Relaxed structures from a DFT study of Ir on Ce's site in CeO2 (Fm-3m)

They can include metastable forms and reference structures, such as a clean host or a free molecule. Learned potentials proposed many of the starting structures, and made any amorphous part.

A periodic cell (Ce19IrO40, charge +6, atomic moments summing to 2.7 μB), relaxed in r2SCAN with forces of up to 0.12 eV/Å left:
60
Lattice="-2.7188 5.4377 8.1565 8.1565 5.4377 2.7188 -8.1565 5.4377 -2.7188" pbc="T T T"
O -4.155 4.071 -1.308
O -4.275 6.833 -1.303
Ce -2.708 2.727 0.011
Ce 0.001 5.435 0.02
Ir -0.311 10.527 0.024
Ce -5.381 5.37 0.104
Ce -2.822 8.023 0.061
O -6.806 6.811 1.183
O -1.386 9.468 1.252
O 1.061 9.813 1.292
O -1.346 3.991 1.407
O 1.416 4.023 1.373
O -4.04 4.056 1.401
O -4.085 6.732 1.441
O 1.411 6.865 1.365
O -4.073 9.476 1.386
O -1.344 6.751 1.453
Ce 2.778 5.46 2.733
Ce -5.446 8.168 2.728
Ce -0.017 2.812 2.803
Ce -2.695 5.431 2.797
Ce 0.017 8.115 2.777
Ce -2.753 10.876 2.761
O 7.213 6.454 4.031
O -1.389 9.528 4.013
O -1.398 12.277 4.042
O 1.385 4.105 4.093
O 1.43 6.783 4.074
O 4.225 6.788 4.074
O -6.904 9.541 4.1
O 1.377 9.484 4.055
O -4.125 9.565 4.1
O -4.099 12.24 4.102
O -1.306 4.089 4.166
O -1.307 6.838 4.231
O -4.067 6.865 4.16
O -9.851 9.806 4.213
Ce 0.101 5.447 5.391
Ce 2.761 8.156 5.448
Ce -2.751 8.276 5.369
Ce -0.009 10.927 5.386
Ce -2.752 13.555 5.437
Ce -5.501 10.89 5.459
O 1.337 12.281 6.739
O 1.357 6.863 6.806
O -4.106 9.413 6.813
O -1.342 9.598 6.756
O 1.425 9.619 6.762
O -4.167 12.168 6.838
O -1.383 12.343 6.792
O 4.115 9.532 6.878
O -3.815 6.447 6.953
O -1.265 6.944 6.982
Ce 0.209 8.421 8.146
Ce 2.755 10.936 8.131
O -1.566 6.589 8.215
Ce 0.011 13.588 8.158
O 1.454 9.584 9.524
O 1.465 12.289 9.478
O 4.059 9.441 9.696

A periodic cell (Ce19IrO40, charge +7, atomic moments summing to 1.8 μB), relaxed in r2SCAN with forces of up to 0.31 eV/Å left:
60
Lattice="-2.7188 5.4377 8.1565 8.1565 5.4377 2.7188 -8.1565 5.4377 -2.7188" pbc="T T T"
O -6.565 6.531 -1.381
O -4.225 4.006 -1.274
O -4.034 6.743 -1.285
Ce -2.745 2.749 0.042
Ce 0.032 5.425 0.018
Ce -2.781 7.979 0.058
Ce -5.297 5.382 0.192
O -0.939 1.274 0.991
O -0.054 9.617 1.133
O 1.469 4.021 1.344
O -6.773 6.771 1.318
O -4.025 9.462 1.349
O -1.431 9.466 1.327
O -4.028 6.726 1.43
O 1.405 6.839 1.375
O -4.01 4.029 1.479
O -1.305 3.973 1.457
O -1.322 6.682 1.451
Ce 2.813 5.399 2.706
Ce -5.412 8.139 2.721
Ce -2.779 10.839 2.75
Ce 0.084 2.755 2.768
Ce -2.662 5.367 2.838
Ce 0.002 7.935 2.875
O 1.403 9.412 3.923
O -1.375 12.203 3.922
O -1.366 9.467 4.036
O 1.413 4.052 4.072
O 1.44 6.692 4.13
O -4.061 6.8 4.079
O 4.215 6.773 4.069
O -6.772 9.452 4.096
O -4.08 9.527 4.089
O -4.098 12.173 4.092
O -1.311 6.732 4.233
O -1.287 4.001 4.264
O -9.359 9.879 4.639
Ce -0.01 10.844 5.344
Ce -2.686 13.436 5.34
Ce 2.745 8.083 5.444
Ce -2.725 8.258 5.368
Ce 0.103 5.377 5.479
Ce -5.475 10.846 5.477
O -4.165 6.593 6.674
O 1.341 9.473 6.675
O 1.337 12.184 6.733
O -1.336 12.317 6.725
O 1.309 6.766 6.849
O -4.142 9.457 6.832
O -1.36 9.591 6.758
O -4.054 12.334 6.83
O 4.096 9.433 6.947
O -1.579 6.965 6.979
Ce 2.613 10.847 7.962
Ce 0.114 8.224 8.15
Ce 0.098 13.461 8.144
Ir -2.269 5.751 8.248
O 1.552 9.444 9.444
O 1.398 12.191 9.475
O 4.484 10.76 9.688

A periodic cell (Ce19IrO40, charge +7, atomic moments summing to 3.6 μB), relaxed in r2SCAN with forces of up to 0.22 eV/Å left:
60
Lattice="-2.7188 5.4377 8.1565 8.1565 5.4377 2.7188 -8.1565 5.4377 -2.7188" pbc="T T T"
O -6.565 6.594 -1.358
O -4.237 4.013 -1.277
O -4.019 6.74 -1.281
Ce 0.042 5.424 0.025
Ce -2.779 7.971 0.048
Ce -2.756 2.776 0.058
Ce -5.31 5.404 0.182
O -0.956 1.263 1.017
O -0.055 9.602 1.125
O -6.768 6.775 1.338
O -4.008 9.464 1.346
O 1.466 4.036 1.356
O -4.024 6.739 1.438
O -1.32 6.676 1.446
O 1.425 6.844 1.379
O -1.407 9.432 1.367
O -4.015 4.044 1.475
O -1.31 3.968 1.453
Ce 2.817 5.392 2.71
Ce -5.413 8.151 2.721
Ce 0.092 2.737 2.762
Ce -2.653 5.367 2.833
Ce -2.775 10.846 2.751
Ce 0.007 7.918 2.879
O 1.396 9.415 3.904
O -1.382 12.205 3.932
O -1.361 9.468 4.039
O 1.415 4.056 4.079
O 1.442 6.693 4.134
O -4.063 6.796 4.103
O 4.209 6.78 4.076
O -6.778 9.453 4.103
O -4.074 9.53 4.087
O -4.09 12.175 4.092
O -1.31 6.735 4.233
O -1.285 4.008 4.257
O -9.395 9.856 4.6
Ce -0.019 10.853 5.339
Ce -2.677 13.449 5.348
Ce 2.745 8.083 5.44
Ce -2.706 8.278 5.37
Ce 0.099 5.382 5.485
Ce -5.469 10.845 5.475
O -4.175 6.532 6.641
O 1.326 9.463 6.654
O 1.331 12.186 6.728
O -1.335 12.318 6.728
O -4.143 9.446 6.833
O -1.37 9.6 6.76
O -4.044 12.331 6.827
O 1.318 6.763 6.855
O 4.095 9.433 6.93
O -1.562 6.977 6.983
Ce 2.572 10.818 7.929
Ce 0.102 13.462 8.143
Ce 0.1 8.217 8.159
Ir -2.261 5.76 8.264
O 1.55 9.44 9.446
O 1.432 12.195 9.479
O 4.459 10.731 9.642

A periodic cell (Ce19IrO40, charge +3, atomic moments summing to 1.8 μB), relaxed in r2SCAN with forces of up to 0.14 eV/Å left:
60
Lattice="-2.7188 5.4377 8.1565 8.1565 5.4377 2.7188 -8.1565 5.4377 -2.7188" pbc="T T T"
O -6.677 6.676 -1.496
O -4.198 4.07 -1.354
O -4.032 6.804 -1.324
Ce -2.761 2.75 -0.073
Ce -5.39 5.452 0.047
Ce -2.726 8.114 0.093
O 1.015 9.675 1.217
O -6.787 6.773 1.307
O 3.989 6.788 1.339
O 1.331 6.88 1.337
O -4.164 9.527 1.34
O -1.32 3.84 1.362
O -4.069 4.086 1.41
O 1.441 4.071 1.372
O -1.35 6.585 1.404
O -4.07 6.781 1.36
O -1.599 9.197 1.632
Ce 0.062 2.693 2.697
Ce 2.751 5.448 2.712
Ce -5.441 8.145 2.702
Ce -2.741 10.784 2.713
Ce -2.71 5.376 2.765
Ce -0.085 8.06 2.795
O 7.157 6.371 3.705
O -1.368 12.223 3.918
O -4.057 6.767 4.001
O 1.374 9.464 3.984
O -1.321 4.029 4.108
O 1.334 4.045 4.056
O 1.418 6.75 4.096
O 4.219 6.808 4.07
O -6.768 9.515 4.059
O -4.088 9.513 4.071
O -4.107 12.212 4.08
O -1.34 6.773 4.193
O -1.367 9.519 4.171
O -9.438 9.622 4.198
Ce 0.064 5.381 5.413
Ce 2.74 8.148 5.433
Ce -2.815 8.219 5.414
Ce 0.014 10.83 5.396
Ir -10.577 10.878 5.445
Ce -5.462 10.93 5.438
Ce -2.663 13.54 5.384
O -4.329 7.097 6.565
O 1.387 9.538 6.743
O -1.329 12.219 6.714
O 1.263 6.819 6.807
O -1.345 9.434 6.831
O -4.116 9.707 6.809
O 1.362 12.241 6.78
O -4.03 12.452 6.807
O -1.695 6.637 6.96
O 4.107 9.486 6.953
Ce 2.712 10.969 8.124
Ce 0.021 13.553 8.113
Ce 0.095 8.227 8.184
Ce -2.695 10.869 8.16
O 1.522 9.517 9.482
O 4.416 9.974 9.959

A periodic cell (Ce19IrO40, charge +3, atomic moments summing to 1.8 μB), relaxed in r2SCAN with forces of up to 0.23 eV/Å left:
60
Lattice="-2.7188 5.4377 8.1565 8.1565 5.4377 2.7188 -8.1565 5.4377 -2.7188" pbc="T T T"
O -7.246 6.501 -1.636
O -4.236 6.77 -1.363
O -4.08 4.044 -1.335
Ce -2.755 8.108 -0.053
Ce -5.439 5.385 -0.005
Ce -2.734 2.743 0.084
O -1.089 9.976 1.098
O -6.784 6.801 1.223
O 1.361 9.482 1.201
O 1.381 3.92 1.314
O -1.33 7 1.32
O -3.959 9.468 1.327
O -4.077 4.072 1.373
O -1.33 4.272 1.367
O 1.43 6.713 1.363
O -4.063 6.752 1.386
Ce -0.073 2.752 2.744
Ce 2.755 5.379 2.689
Ce -2.711 5.462 2.743
Ce -5.423 8.135 2.69
Ce 0.059 8.144 2.687
Ce -2.748 10.94 2.723
O -1.375 9.484 3.943
O 3.975 6.749 4.037
O -1.333 6.8 4.046
O 1.335 6.794 4.045
O 1.373 9.505 4.014
O -1.353 4.056 4.147
O 1.41 4.083 4.061
O -6.864 9.454 4.063
O -4.113 9.506 4.062
O -4.085 12.22 4.063
O -4.062 6.786 4.209
O -9.651 9.648 4.204
O -1.353 12.195 4.171
O 6.505 7.13 4.376
Ir -10.746 10.72 5.305
Ce 0.05 5.459 5.378
Ce 2.709 8.13 5.412
Ce -2.673 8.175 5.382
Ce -5.468 10.803 5.414
Ce 0.007 10.868 5.388
Ce -2.759 13.524 5.412
O -1.347 9.491 6.717
O 1.384 12.179 6.73
O -1.37 6.663 6.779
O 1.362 6.768 6.773
O -4.066 9.369 6.781
O 1.349 9.48 6.769
O 4.063 9.495 6.798
O -4.158 12.144 6.771
O -1.366 12.274 6.82
O -3.808 6.492 7.249
Ce -0.008 8.129 8.079
Ce 2.723 10.796 8.127
Ce -2.697 10.862 8.134
Ce 0.07 13.499 8.179
O 1.41 9.456 9.453
O 4.206 9.465 9.534
O 1.506 12.198 9.471

A periodic cell (Ce19IrO40, charge +2, atomic moments summing to 0.9 μB), relaxed in r2SCAN with forces of up to 0.29 eV/Å left:
60
Lattice="-2.7188 5.4377 8.1565 8.1565 5.4377 2.7188 -8.1565 5.4377 -2.7188" pbc="T T T"
O -4.198 4.06 -1.322
O -6.511 7.147 -1.043
Ce -2.758 2.726 -0.008
Ce -0.037 5.445 0.011
Ce -5.459 5.509 0.029
Ce -2.748 8.131 0.048
O -1.354 9.509 1.232
O 1.092 9.962 1.166
O -1.399 3.977 1.382
O -4.102 4.086 1.408
O 4.101 4.063 1.372
O 1.339 4.275 1.35
O -1.403 6.745 1.448
O -4.104 6.801 1.381
O 4.029 6.809 1.375
O 1.307 6.997 1.366
O -4.09 9.514 1.393
O -6.85 6.771 1.483
Ce 0.049 2.744 2.741
Ce 2.715 5.467 2.743
Ce -5.47 8.152 2.75
Ce -2.743 10.832 2.721
Ce -2.754 5.394 2.772
Ce -0.065 8.161 2.755
O 7.205 6.539 3.882
O -1.423 9.495 4.045
O 1.322 9.49 4.002
O -1.418 12.227 3.98
O -1.361 4.069 4.119
O 1.349 4.086 4.104
O -4.116 6.787 4.107
O 1.371 6.784 4.084
O 4.18 6.808 4.089
O -9.694 9.509 4.12
O -6.884 9.528 4.092
O -4.118 9.499 4.113
O -4.156 12.199 4.078
O -1.379 6.803 4.243
Ce -5.486 10.881 5.447
Ce -0.037 10.858 5.436
Ce -2.732 13.537 5.403
Ce -0.043 5.427 5.475
Ce -2.796 8.134 5.487
Ce 2.685 8.159 5.452
O -4.11 6.67 6.848
O 1.23 6.823 6.796
O -1.411 9.42 6.785
O -4.158 9.495 6.815
O 1.326 9.545 6.776
O -6.717 12.214 6.8
O -1.376 12.193 6.768
O -4.073 12.267 6.828
O 4.041 9.483 6.87
O 1.314 12.263 6.856
O -1.624 6.57 7.199
Ce -0.02 8.183 8.223
Ce 2.651 10.908 8.153
Ce -0.057 13.62 8.151
O 4.174 9.636 9.617
Ir 5.285 10.746 10.757

A periodic cell (Ce19IrO40, charge +2, atomic moments summing to 2.8 μB), relaxed in r2SCAN with forces of up to 0.26 eV/Å left:
60
Lattice="-2.7188 5.4377 8.1565 8.1565 5.4377 2.7188 -8.1565 5.4377 -2.7188" pbc="T T T"
O -4.155 4.057 -1.34
O -6.471 7.209 -0.968
Ce -2.763 2.725 0.024
Ce -0.025 5.438 0.025
Ce -2.756 8.12 -0.043
Ir -0.026 10.876 0.021
Ce -5.436 5.525 0.059
O -1.257 9.63 0.929
O -0.911 1.247 1.242
O -4.1 4.074 1.331
O 1.215 10.019 1.266
O -1.424 4.041 1.407
O 3.941 4.112 1.43
O 1.283 4.294 1.368
O -4.103 6.802 1.412
O 4.098 6.823 1.379
O 1.353 7.014 1.383
O -4.024 9.521 1.427
O -6.861 6.8 1.521
O -1.372 6.837 1.456
Ce 2.72 5.475 2.747
Ce -0.021 8.183 2.742
Ce -2.749 10.868 2.728
Ce 0.045 2.786 2.787
Ce -2.738 5.417 2.754
Ce -5.456 8.148 2.768
O -1.433 9.489 3.958
O 1.318 9.504 4.035
O -1.438 12.229 4.008
O 1.388 4.12 4.133
O 1.341 6.806 4.073
O 4.173 6.807 4.103
O -6.952 9.511 4.097
O -4.118 9.513 4.127
O -4.163 12.197 4.069
O -1.334 4.094 4.194
O -4.097 6.813 4.163
O -1.355 6.827 4.238
Ce 2.678 8.168 5.437
Ce -5.501 10.854 5.447
Ce -0.048 10.887 5.444
Ce -2.829 13.54 5.406
Ce -0.028 5.463 5.476
Ce -2.758 8.129 5.463
O -1.412 9.477 6.744
O 4.079 9.518 6.68
O 1.246 6.803 6.777
O -4.136 9.311 6.815
O 1.325 9.523 6.787
O -4.057 12.025 6.836
O -6.719 12.209 6.775
O -1.358 12.274 6.785
O -3.986 6.301 6.933
O 1.318 12.24 6.864
O -1.859 15.066 6.952
O -1.516 6.688 7.274
Ce 2.661 10.791 8.145
Ce -0.018 8.206 8.24
Ce -0.019 13.588 8.175
O 3.697 9.113 9.172

A periodic cell (Ce19IrO40, charge +1), relaxed in r2SCAN with forces of up to 0.22 eV/Å left:
60
Lattice="-2.7188 5.4377 8.1565 8.1565 5.4377 2.7188 -8.1565 5.4377 -2.7188" pbc="T T T"
O -6.989 6.469 -1.534
O -4.151 6.852 -1.333
Ce -2.732 2.767 0.022
Ce -5.453 5.414 -0.004
Ce -0.019 5.455 0
Ce -2.71 8.205 0.005
O -1.048 9.734 1.184
O 1.347 6.652 1.337
O -6.804 6.85 1.289
O 1.341 3.94 1.352
O -4.094 4.101 1.367
O -1.379 4.13 1.422
O 4.063 4.103 1.376
O -4.08 6.823 1.395
O 4.097 6.844 1.365
O -1.377 6.892 1.379
O -3.98 9.538 1.373
O 1.622 9.235 1.631
Ce -0.016 2.713 2.712
Ce 2.723 5.44 2.738
Ce -2.74 5.495 2.744
Ce -5.454 8.185 2.721
Ce 0.046 8.185 2.72
Ce -2.697 10.93 2.702
O 6.832 6.809 3.935
O -1.398 9.545 4.006
O -1.386 12.28 4.025
O 1.38 4.116 4.071
O -1.355 6.822 4.109
O 1.366 6.827 4.087
O 4.092 6.827 4.103
O -4.097 6.852 4.126
O -6.886 9.526 4.06
O -4.126 9.572 4.076
O -4.096 12.283 4.103
O -1.355 4.095 4.197
O 1.323 9.573 4.185
O -9.719 9.73 4.409
Ce -2.725 8.213 5.413
Ce -5.458 10.908 5.436
Ce -0.011 10.917 5.438
Ce -0.039 5.469 5.476
Ce 2.7 8.192 5.461
Ce -2.754 13.664 5.483
O -1.528 6.804 6.838
O 1.292 6.812 6.802
O -4.059 9.53 6.811
O 1.332 9.516 6.846
O -6.709 9.577 6.78
O -1.358 9.565 6.77
O 4.065 9.554 6.818
O 1.346 12.24 6.769
O -4.12 12.305 6.809
O -1.388 12.336 6.771
O -4.005 6.739 6.888
Ir -2.854 5.589 8.044
Ce -0.042 8.136 8.152
Ce 2.676 10.886 8.151
Ce -0.014 13.623 8.2
O 4.089 9.689 9.56

A periodic cell (Ce19IrO40, atomic moments summing to 0.9 μB), relaxed in r2SCAN with forces of up to 0.11 eV/Å left:
60
Lattice="-2.7188 5.4377 8.1565 8.1565 5.4377 2.7188 -8.1565 5.4377 -2.7188" pbc="T T T"
O -4.152 4.061 -1.335
O -6.535 7.058 -1.139
Ce -2.724 2.733 0.001
Ce -5.436 5.489 -0.023
Ce -2.695 8.147 -0.001
O 1.118 9.793 1.108
O -1.414 9.623 1.249
O -1.352 4.077 1.329
O 1.399 4.223 1.337
O -4.062 4.086 1.389
O -6.796 6.772 1.439
O -4.061 6.811 1.356
O -1.353 6.834 1.394
O 4.066 6.787 1.36
O 1.36 6.936 1.361
O -4.086 9.522 1.37
Ce 0.068 2.751 2.728
Ce -2.709 5.427 2.724
Ir 7.892 5.438 2.719
Ce 2.746 5.474 2.725
Ce -5.413 8.159 2.733
Ce 0.013 8.199 2.689
Ce -2.704 10.858 2.729
O -9.25 9.246 3.834
O -1.372 4.114 3.995
O 7.089 6.76 4.036
O -1.329 9.511 4.034
O 1.387 9.499 3.983
O 1.373 4.078 4.089
O -4.061 6.771 4.121
O 1.421 6.798 4.061
O 4.185 6.81 4.08
O -6.682 9.543 4.099
O -4.007 9.483 4.089
O -4.109 12.199 4.062
O -1.359 12.237 4.05
O -1.321 6.82 4.167
Ce 2.726 8.153 5.431
Ce 0.023 10.849 5.427
Ce -5.415 10.862 5.432
Ce -2.657 13.561 5.411
Ce -0.003 5.395 5.455
Ce -2.715 8.088 5.479
O 1.274 6.814 6.78
O -1.355 9.359 6.777
O -4.097 9.468 6.789
O 1.369 9.525 6.76
O 4.066 9.485 6.822
O -1.346 12.077 6.8
O -6.692 12.208 6.774
O -4.041 12.234 6.804
O 1.38 12.243 6.818
O -4.149 6.681 6.909
O -1.602 6.512 7.039
Ce 0.004 13.605 8.114
Ce 0.013 8.131 8.188
Ce -2.709 10.873 8.155
Ce 2.722 10.866 8.15
O 1.459 9.492 9.508
O 4.376 9.549 9.557

A periodic cell (Ce19IrO40, charge +1), relaxed in r2SCAN with forces of up to 0.14 eV/Å left:
60
Lattice="-2.7188 5.4377 8.1565 8.1565 5.4377 2.7188 -8.1565 5.4377 -2.7188" pbc="T T T"
O -4.174 4.05 -1.323
O -6.538 7.118 -1.06
Ce -2.738 2.706 0.012
Ce -5.469 5.49 0.015
Ce -0.034 5.451 0.014
Ce -2.757 8.134 0.035
O -1.341 9.532 1.226
O 1.144 9.894 1.188
O 1.327 4.253 1.35
O -1.398 4.009 1.387
O -4.099 4.08 1.409
O 4.081 4.06 1.376
O -4.114 6.802 1.382
O -1.398 6.772 1.433
O 4.046 6.799 1.384
O 1.319 6.971 1.364
O -4.084 9.517 1.392
O -6.854 6.769 1.478
Ce 0.027 2.727 2.736
Ce 2.706 5.463 2.744
Ce -5.474 8.154 2.749
Ce -0.041 8.182 2.733
Ce -2.725 10.848 2.717
Ce -2.757 5.407 2.756
O 7.111 6.6 3.911
O -1.406 9.504 4.036
O 1.33 9.489 4.019
O -1.422 12.238 4.013
O -1.377 4.082 4.12
O 1.347 4.079 4.098
O -4.114 6.785 4.109
O 1.365 6.785 4.08
O 4.16 6.802 4.101
O -9.702 9.538 4.132
O -6.884 9.53 4.094
O -4.116 9.497 4.113
O -4.149 12.208 4.089
O -1.375 6.811 4.215
Ce 2.684 8.156 5.448
Ce -5.48 10.871 5.448
Ce -0.032 10.863 5.445
Ce -2.741 13.564 5.423
Ce -0.052 5.431 5.478
Ce -2.778 8.124 5.487
O 1.245 6.818 6.79
O -1.406 9.44 6.781
O -4.139 9.478 6.819
O 1.327 9.539 6.778
O -6.73 12.202 6.79
O -1.376 12.212 6.779
O -4.078 12.25 6.825
O -4.085 6.655 6.854
O 4.04 9.487 6.854
O 1.318 12.261 6.855
O -1.586 6.606 7.155
Ce -0.03 8.163 8.215
Ce 2.655 10.892 8.162
Ce -0.055 13.633 8.16
O 4.129 9.599 9.614
Ir 5.28 10.749 10.769

A periodic cell (Ce19IrO40, charge +3, atomic moments summing to 1.8 μB), relaxed in r2SCAN with forces of up to 0.15 eV/Å left:
60
Lattice="-2.7188 5.4377 8.1565 8.1565 5.4377 2.7188 -8.1565 5.4377 -2.7188" pbc="T T T"
O -4.222 4.072 -1.323
O -6.515 7.15 -1.048
Ce -2.791 2.763 -0.021
Ce -0.039 5.446 0.01
Ce -5.45 5.524 0.054
Ce -2.761 8.11 0.066
O 1.091 9.999 1.111
O -1.35 9.495 1.246
O -1.391 3.958 1.373
O -4.11 4.092 1.415
O 4.126 4.079 1.378
O 1.354 4.284 1.358
O -4.106 6.8 1.391
O 4.031 6.821 1.361
O 1.305 7.012 1.359
O -4.091 9.516 1.398
O -1.404 6.732 1.46
O -6.85 6.775 1.479
Ce 2.726 5.481 2.742
Ce -2.77 10.816 2.741
Ce 0.065 2.765 2.759
Ce -2.753 5.387 2.773
Ce -0.072 8.128 2.777
Ce -5.475 8.154 2.751
O 7.238 6.518 3.836
O 1.313 9.489 3.987
O -1.42 12.219 3.963
O -1.352 4.064 4.109
O 1.354 4.092 4.1
O -4.116 6.79 4.102
O 1.369 6.782 4.09
O 4.189 6.809 4.085
O -9.691 9.501 4.103
O -6.877 9.523 4.092
O -4.123 9.503 4.115
O -1.434 9.481 4.052
O -4.159 12.199 4.077
O -1.377 6.793 4.258
Ce -0.038 10.843 5.424
Ce -2.718 13.52 5.386
Ce -0.015 5.405 5.46
Ce -2.811 8.156 5.467
Ce 2.68 8.159 5.452
Ce -5.501 10.892 5.453
O -4.11 6.682 6.835
O 1.215 6.821 6.807
O -1.419 9.392 6.799
O -4.172 9.514 6.808
O 1.328 9.544 6.77
O -6.722 12.22 6.817
O -1.374 12.175 6.75
O -4.072 12.289 6.828
O 1.311 12.254 6.845
O 4.049 9.48 6.881
O -1.646 6.529 7.257
Ce 2.644 10.918 8.13
Ce -0.045 13.597 8.128
Ce 0.013 8.213 8.249
O 4.186 9.662 9.664
Ir 5.288 10.744 10.765

A periodic cell (Ce19IrO40, atomic moments summing to 1 μB), relaxed in r2SCAN with forces of up to 0.11 eV/Å left:
60
Lattice="-2.7188 5.4377 8.1565 8.1565 5.4377 2.7188 -8.1565 5.4377 -2.7188" pbc="T T T"
O -4.143 4.059 -1.342
O -6.571 7.084 -1.084
Ce -2.72 2.679 0.02
Ce -0.033 5.445 0.019
Ce -5.452 5.484 0.018
Ce -2.741 8.154 -0.007
O -1.304 9.581 1.163
O 1.223 9.824 1.272
O -1.406 4.041 1.395
O -4.097 4.07 1.364
O 3.981 4.084 1.407
O 1.291 4.237 1.355
O -4.11 6.801 1.391
O -1.387 6.81 1.43
O 4.067 6.807 1.392
O 1.334 6.955 1.371
O -4.06 9.517 1.406
O -6.85 6.781 1.481
Ce -2.751 5.421 2.741
Ir 8.096 5.41 2.711
Ce 2.696 5.464 2.749
Ce -0.027 8.209 2.71
Ce -2.71 10.861 2.71
Ce 0.016 2.734 2.752
Ce -5.467 8.155 2.758
O 7.049 6.686 3.986
O -1.402 9.505 4.013
O 1.331 9.503 4.047
O -1.418 12.235 4.038
O -1.371 4.089 4.143
O 1.363 4.088 4.104
O -4.109 6.795 4.13
O 1.352 6.802 4.075
O 4.146 6.796 4.108
O -6.907 9.526 4.092
O -4.122 9.502 4.122
O -4.15 12.219 4.094
O -1.375 6.815 4.203
O -9.767 9.585 4.174
Ce 2.685 8.159 5.44
Ce -5.473 10.857 5.446
Ce -2.785 13.584 5.444
Ce -0.069 5.446 5.489
Ce -2.766 8.104 5.494
Ce -0.031 10.884 5.458
O 1.261 6.809 6.784
O -4.124 9.407 6.824
O -1.402 9.477 6.772
O 1.331 9.527 6.794
O 4.06 9.514 6.751
O -4.067 12.131 6.835
O -6.729 12.215 6.777
O -1.372 12.249 6.794
O -4.045 6.569 6.887
O 1.319 12.256 6.854
O -1.514 6.69 7.097
Ce -0.037 8.164 8.209
Ce 2.67 10.844 8.181
Ce -0.061 13.643 8.17
O 3.9 9.35 9.389

A periodic cell (Ce19IrO40, charge +2, atomic moments summing to 0.9 μB), relaxed in r2SCAN with forces of up to 0.22 eV/Å left:
60
Lattice="-2.7188 5.4377 8.1565 8.1565 5.4377 2.7188 -8.1565 5.4377 -2.7188" pbc="T T T"
O -6.678 6.712 -1.456
O -4.186 4.063 -1.354
O -4.019 6.801 -1.335
Ce -2.743 2.73 -0.063
Ce -5.398 5.461 0.026
Ce -2.702 8.145 0.072
O 1.007 9.665 1.215
O -6.784 6.772 1.325
O -4.065 6.798 1.344
O 1.336 6.872 1.344
O -4.16 9.538 1.335
O -1.33 3.868 1.36
O -4.067 4.095 1.401
O 1.428 4.079 1.374
O -1.345 6.602 1.394
O 3.993 6.778 1.351
O -1.602 9.204 1.634
Ce 0.05 2.67 2.681
Ce 2.74 5.448 2.719
Ce -5.431 8.149 2.703
Ce -2.721 10.804 2.705
Ce -2.707 5.385 2.754
Ce -0.077 8.077 2.786
O 7.14 6.415 3.753
O -1.368 12.232 3.946
O -4.053 6.768 3.997
O 1.378 9.47 3.993
O -1.332 4.042 4.102
O 1.33 4.039 4.062
O 1.41 6.748 4.098
O 4.204 6.818 4.079
O -6.753 9.514 4.063
O -4.072 9.514 4.067
O -4.109 12.221 4.085
O -1.338 6.782 4.183
O -1.357 9.526 4.173
O -9.422 9.582 4.166
Ce 0.049 5.376 5.421
Ce 2.738 8.148 5.435
Ce -2.805 8.208 5.42
Ce 0.014 10.833 5.409
Ir -10.605 10.866 5.437
Ce -5.45 10.926 5.434
Ce -2.672 13.584 5.427
O -4.33 7.091 6.56
O -1.328 12.213 6.731
O 1.26 6.813 6.807
O -1.349 9.435 6.833
O 1.383 9.531 6.753
O -4.108 9.691 6.808
O 1.37 12.239 6.792
O -4.031 12.416 6.807
O 4.098 9.488 6.922
O -1.708 6.634 6.954
Ce 2.734 10.95 8.15
Ce 0.018 13.56 8.116
Ce 0.072 8.204 8.19
Ce -2.696 10.868 8.16
O 1.494 9.509 9.483
O 4.413 9.88 9.859

A periodic cell (Ce19IrO40, charge +6, atomic moments summing to 0.9 μB), relaxed in r2SCAN with forces of up to 0.30 eV/Å left:
60
Lattice="-2.7188 5.4377 8.1565 8.1565 5.4377 2.7188 -8.1565 5.4377 -2.7188" pbc="T T T"
O -6.544 6.626 -1.381
O -4.238 4.018 -1.298
O -3.991 6.748 -1.296
Ce -2.753 2.736 0.025
Ce 0.036 5.412 0.022
Ce -5.327 5.405 0.143
Ce -2.766 7.994 0.057
O -0.913 1.242 1.052
O 0.021 9.701 1.222
O -6.775 6.759 1.343
O -1.359 9.436 1.311
O -1.309 3.945 1.438
O 1.47 4.049 1.359
O -4.043 6.731 1.4
O -1.338 6.658 1.448
O 1.386 6.857 1.373
O -4.008 9.462 1.362
O -4.024 4.035 1.457
Ce 2.806 5.405 2.72
Ce -5.417 8.14 2.72
Ce 0.096 2.72 2.757
Ce -2.676 5.352 2.814
Ce -2.759 10.827 2.764
Ce -0.001 7.93 2.871
O 1.399 9.412 3.929
O -1.368 12.186 3.948
O -4.064 6.787 4.045
O -1.367 9.449 4.045
O 1.412 4.043 4.075
O 1.436 6.695 4.14
O 4.226 6.768 4.08
O -6.784 9.462 4.093
O -4.076 9.518 4.096
O -4.085 12.173 4.093
O -1.281 3.994 4.234
O -1.321 6.72 4.221
O -9.477 9.776 4.527
Ce 2.751 8.095 5.446
Ce -2.733 8.213 5.38
Ce -0.004 10.826 5.363
Ce -2.667 13.47 5.359
Ce 0.071 5.369 5.495
Ce -5.463 10.856 5.465
O -4.182 6.699 6.673
O 1.358 9.482 6.69
O 1.34 12.192 6.749
O -1.337 12.267 6.726
O 1.316 6.765 6.845
O -4.148 9.481 6.829
O -1.364 9.539 6.777
O -4.027 12.357 6.837
O -1.525 6.899 6.95
O 4.096 9.437 6.944
Ce 2.626 10.872 7.996
Ce 0.066 13.489 8.129
Ir -2.287 5.757 8.241
Ce 0.121 8.215 8.162
O 1.551 9.452 9.463
O 1.359 12.198 9.488
O 4.425 10.81 9.675
